{"formula": "Mo6 Ta1 Ti2", "sg": "C2/m", "case": "V_Mo^× (14-fold site), 27-atom cell", "xc": "r2SCAN+rVV10", "density of states within about 0.4 eV of the Fermi level [states/eV per atom]": 0.913}
{"formula": "As1 Bi1 Sr3(100) slab", "sg": "Pmmn", "case": "9.6 Å film", "xc": "DFT-PBEsol", "calculated band gap [eV]": 0.41}
{"formula": "Cs1 Te2 Y1", "sg": "Cmcm", "xc": "DFT-PBEsol", "volume [Å³ per atom]": 37.8}
{"formula": "Ca3 La2(11-20) slab", "sg": "R-3m", "case": "5.6 Å film", "xc": "BEEF-vdW", "density of states within about 0.2 eV of the Fermi level [states/eV per atom]": 1.669}
{"formula": "Al4 Ca2 In1 Pt3", "sg": "P-4m2", "xc": "DFT (r2SCAN)", "formation energy [eV per atom]": -0.90}
{"formula": "O4 Ti1 V1", "sg": "P-1", "xc": "HISS", "calculated gap between filled and empty levels [eV]": 3.956, "largest spin moment on one atom [μB]": 0.800}
{"formula": "La3 Ru1 Sn1", "case": "(010) thin film, about 7 Å thick (on the ordered crystal's own axes), with Lu for the outermost La", "xc": "BEEF-vdW", "calculated band gap [eV]": 0.00}
{"formula": "F3 Ir2 O2(110) slab", "sg": "C2/c", "case": "8.7 Å film", "xc": "DFT (LDA)", "density of states within about 0.2 eV of the Fermi level [states/eV per atom]": 0.685}
{"formula": "Ag1 Ge2 Y2", "sg": "P4/mbm", "case": "Ge_Ag^×, 30-atom cell, from the pure elements", "xc": "DFT-PBEsol", "remark": "doubtful", "formation energy [eV]": -0.08}
{"formula": "Cu3 Ni4 Pd1", "sg": "P2/c", "xc": "DFT (r2SCAN)", "density of states within about 0.4 eV of the Fermi level [states/eV per atom]": 0.868, "largest spin moment on one atom [μB]": 0.718}
{"formula": "Sc2Rh4TlAl", "sg": "P4/mmm", "xc": "DFT-PBEsol", "volume [Å³ per atom]": 15.5}
{"formula": "ordered Cs1.5Rb0.5NaAs", "sg": "P3m1", "xc": "hybrid DFT (HSE06)", "calculated band gap [eV]": 0.80}
{"formula": "CaMg14Zr", "sg": "P-6m2", "case": "neutral Mg vacancy (next to 1 Ca, 10 Mg and 1 Zr), 32-atom cell, from the pure elements", "xc": "DFT (LDA)", "remark": "doubtful: it includes the strain energy of another functional's geometry", "formation energy [eV]": 0.85}
{"formula": "Se10 Sn3 V2", "sg": "C2/m", "case": "isolated sheet, 1 layer", "xc": "r2SCAN+D3(BJ)", "density of states within about 0.2 eV of the Fermi level [states/eV per atom]": 0.293, "spin polarisation near the Fermi level [%]": 73.74, "largest spin moment on one atom [μB]": 1.332}
{"formula": "Cd5 Hg1 Se5 Te1", "sg": "Cm", "case": "V_Se^× (site 5 of 5), 36-atom cell", "xc": "DFT (LDA)", "calculated widest gap near the Fermi level [eV]": 0.550, "calculated gap between filled and empty levels [eV]": 0.550}
{"formula": "Br3 Fr1 Mn1(10-10) slab", "sg": "P6_3/mmc", "case": "13.2 Å film", "xc": "hybrid DFT (HSE06)", "remark": "not the ground state", "surface energy [J/m²]": 0.08}
{"formula": "SrScAgSSe2", "sg": "Cmcm", "case": "(110) surface, 11.5 Å film", "xc": "DFT (r2SCAN)", "electron affinity [eV]": 3.43}
{"formula": "Al1 N2 Zr4", "sg": "Cmcm", "case": "Cl_N, 1 in 8", "xc": "hybrid DFT (HSE06)", "density of states within about 0.4 eV of the Fermi level [states/eV per atom]": 0.357}
{"formula": "Cu3SbS4", "sg": "Pmn21", "case": "Ge substituting for Cu (site 2 of 2), 1 in 12", "xc": "PET-OMAD-S (machine-learned potential)", "substitution energy [eV]": 0.33}
{"formula": "Ag1 Ni1 Sc2", "sg": "P4/mmm", "xc": "BEEF-vdW", "density of states within about 0.4 eV of the Fermi level [states/eV per atom]": 0.835}
{"formula": "F6 K1 Pd1 Rb2", "sg": "I4/m", "case": "F_i^×, 30-atom cell, from the pure elements", "xc": "DFT-PBEsol", "formation energy [eV]": -1.27}
{"formula": "BaAg7Zn5", "sg": "Cm", "case": "In substituting for Ag (next to 6 Ag, 2 Ba and 4 Zn), 1 in 14", "xc": "HSEsol", "density of states within about 0.4 eV of the Fermi level [states/eV per atom]": 0.298}
{"formula": "digallium pentatelluride(101) slab", "sg": "I4/m", "case": "5.1 Å film", "xc": "hybrid DFT (HSE06)", "calculated smallest direct gap [eV]": 1.722, "observed": "Ga2Te5 (I4/m): smallest direct gap 1.36 eV (film, optical absorption corrected for scattering)"}
{"formula": "Pb1 Sr2", "sg": "Pnma", "xc": "rev-vdW-DF2", "remark": "doubtful: it includes the strain energy of another functional's geometry", "formation energy [eV per atom]": -0.56}